Calculated properties

PBEsol run on ordered Cd₀.₅Hg₀.₅Te [R3m], neutral Cd vacancy defect (Vac_Cd) (site 2 of 2), 32-atom cell finished: theoretical gap between filled and empty levels = 0.000 eV
PBE+D3(BJ) run on HfTiN2Cl2 [P21/m], sheet, 1 layer finished: ionization potential = 6.33 eV
PW91 run on V₂RuCoGe₂ (100) [Pmn2₁], 9.4 Å film finished: work function = 4.65 eV
PBEsol+D3(BJ) run on ordered Mg₀.₈Zn₀.₂O [R-3m], neutral Zn-on-Mg antisite (Zn_Mg) (site 2 of 2), 40-atom cell finished: theoretical widest gap near the Fermi level = 3.397 eV, theoretical gap between filled and empty levels = 3.397 eV
r2SCAN run on Ga₃Ge₂ [R-3m] (remark: doubtful: it includes the strain energy of another functional's geometry) finished: formation energy = 0.32 eV/atom
PET-OMat-S (machine-learned potential) run on Sc₂InAl₂N₅ [R-3m] finished: shear modulus (Hill average) = 120.6 GPa, Young's modulus (Hill average) = 301.2 GPa, elastic constant C11 = 388.0 GPa, elastic constant C12 = 134.4 GPa, elastic constant C13 = 78.33 GPa, elastic constant C33 = 439.1 GPa
PBEsol run on PtCuNi [F-43m], neutral Ni vacancy defect (Vac_Ni), 24-atom cell, from the pure elements finished: formation energy = 0.84 eV
PBE run on Ir₂PdCuB₂ [Cc] finished: density of states within about 0.4 eV of the Fermi level = 0.365 states/eV per atom
PET-OMat-S (machine-learned potential) run on manganese aluminium boride MAB phase finished: formation energy = -0.50 eV/atom
PBEsol run on MgTa2O6 [P42/mnm], (001) surface, 18.4 Å film finished: theoretical smallest direct gap = 2.676 eV [observed: bulk MgTa2O6 (P42/mnm): band gap = 4.28 eV (absorption edge in optical transmission)]
PBEsol run on ordered Si₀.₅Ge₀.₅ (11-20) [P3m1], 7.9 Å film, hydrogen-capped finished: electron affinity = 3.43 eV
PW91 run on elemental silicon (Si), (111) facet, 9.4 Å film, hydrogen-capped finished: electron affinity = 3.74 eV
PET-OMat-S+D3(BJ) (machine-learned potential) run on Li3Cl2Br [P3m1], S substituting for Br (site 2 of 2), 1 in 8 finished: substitution energy = 2.67 eV
PBE run on LaCu₂Ge₂ (100) [I4/mmm], 8.5 Å film finished: density of states within about 0.2 eV of the Fermi level = 0.526 states/eV per atom
PBEsol run on GaTaC₂ (11-20) [R3m], 5.2 Å film finished: electron affinity = 3.91 eV
PBEsol run on L10 CoNi [P4/mmm], (110) surface, 10.3 Å film finished: magnetic moment = 1.21 μB/atom